Formula, Space group, Case, Functional, Result, lab value
InKCs₂H₄, Cm, -, r2SCAN, formation enthalpy -0.23 eV per atom, -
SrMgZnF6, P312, -1% biaxial strain in the (0001) plane, r2SCAN, calculated VBM–CBM gap 6.11 eV, -
ilmenite-type SnZnO₃, R-3, at 10 GPa, GW (G0W0 from r²SCAN), calculated VBM–CBM gap 3.86 eV, "SnZnO3 (R-3) at ambient pressure: band gap 3.7 eV (powder, optical absorption)"
HfLa₂SrO₆, R-3, -, r2SCAN, hole conductivity effective mass (directional harmonic mean) 1.702 m₀; arithmetic mean of the Voigt and Reuss shear moduli 53.49 GPa; Hill-averaged Young's modulus 136.6 GPa; elastic constant C11 219.4 GPa; elastic constant C12 99.19 GPa, -